How well do first-principles methods describe CaTeO3 (P21)?

### Volume
| source | value | notes |
|---|---|---|
| r²SCAN+rVV10 | 16.56 Å³/atom | calculated |
| HSE06 | 17.68 Å³/atom | calculated |
| r²SCAN | 17.18 Å³/atom | calculated |
| lab | 17.48 Å³/atom | diffraction |